DFT results

We ran r2SCAN+rVV10 on EuIn2P2 (space group P63/mmc) and found that its μ_0M_s is 0.65 T and its electron spin polarisation at εF is 100 %. Experiment gives it a saturation moment per atom of 1.408 μB (hexagonal layered Zintl phase, single crystal, magnetization).
We ran r2SCAN on Fe5SiC (space group Cmc21) and found that its μ_0M_s is 1.83 T and its electron spin polarisation at εF is -33 %.
When CsBaPuCl6 (space group No. 163) is calculated with r2SCAN+U, the μ_0M_s is 0.16 T.
When Eu2Zn2O2SeS (space group No. 156) is calculated with r2SCAN, the μ_0M_s is 1.05 T and the electron spin polarisation at εF is 89 %.
When LiAlCr4Te8 (space group F-43m) is calculated with r2SCAN+rVV10, the μ_0M_s is 0.38 T.
When Ba12SrCa6 (space group R-3) is calculated with r2SCAN, the μ_0M_s is 0.009 T and the electron spin polarisation at εF is -13 %.
When KGeF6 (space group No. 166) is calculated with r2SCAN, the μ_0M_s is 0.10 T and the electron spin polarisation at εF is -100 %.
We ran r2SCAN on MnRhSb (space group F-43m) and found that its μ_0M_s is 0.76 T and its electron spin polarisation at εF is 5 %. Measurements on it find a saturation moment per atom of 1.21 μB (C1_b half-Heusler).
When TiCoNiGa (space group No. 216) is calculated with r2SCAN, the μ_0M_s is 0.47 T and the electron spin polarisation at εF is 90 %.
We ran r2SCAN+U on Ba2CoIr3O12 (space group C2/m) and found that its μ_0M_s is 0.048 T and its electron spin polarisation at εF is -4 %.
We ran r2SCAN+U on Mn2NbV3O12 (space group Pm) and found that its μ_0M_s is 0.56 T.
When RbTl2MnI6 (space group No. 1) is calculated with r2SCAN+U+rVV10, the μ_0M_s is 0.11 T and the electron spin polarisation at εF is 6 %.